Computed values

crystal & symmetry & system & experiment & functional & remark & result \\
\hline
cubic Ba$_{2}$ZrSnO$_{6}$ & Fm-3m & - & - & r²SCAN & - & unit-cell edge length a 8.337 angstrom; ρ$_{calc}$ 6.655 g/cm^3; mean NN distance 2.250 angstrom \\
hexagonal yttrium oxide & P6/mmm & - & Y2O3 (cubic, Ia-3): density = 5.03 g/cm³ (theoretical density) & GGA-PBEsol & - & unit-cell edge length a 5.889 angstrom; cell parameter along the c axis 3.024 angstrom; ρ$_{calc}$ 4.129 g/cm^3; mean NN distance 2.275 angstrom \\
FeGa & Pm-3m & - & - & GGA-PBEsol & without LO-TO splitting & maximum zone-center phonon frequency (no LO-TO splitting) 266 1/cm \\
cubic titanium dioxide & Fm-3m & - & TiO2 (P42/mnm): formation enthalpy = -943.9 kJ/mol (298 K, CODATA review of thermochemical data) & r²SCAN & doubtful: it includes the strain energy of another functional's geometry & ΔH$_{f}$ -3.09 eV atom⁻¹ \\
ordered Sn$_{0.5}$Ge$_{0.5}$Se$_{2}$ & - & 2D sheet & - & GGA-PBE & - & electron affinity (EA) 5.55 eV \\
tetragonal La$_{2}$CoIn$_{5}$Ga$_{5}$ & I-4m2 & ε$_{biax}$ = -0.5% in the (100) plane & - & GGA-PBE & - & cell parameter along the c axis 29.87 angstrom; ρ$_{calc}$ 6.796 g/cm^3; mean NN distance 2.770 angstrom; min. In–1NN distance 2.780 angstrom; longest In–X distance (X = first-shell neighbor) 3.210 angstrom; relative change in the (100) interplanar spacing 0.412 % \\
orthorhombic HfVTi$_{2}$O$_{8}$ & Cmmm & -0.8% strain applied along the [100] axis & - & vdW-DF-C09 & - & magnetization M 0.08 μB per atom \\
tetragonal ScTaFeCo & P4mm & - & - & PET-OMat-S (machine-learned potential) & - & volume per atom 14.9 Å3/atom \\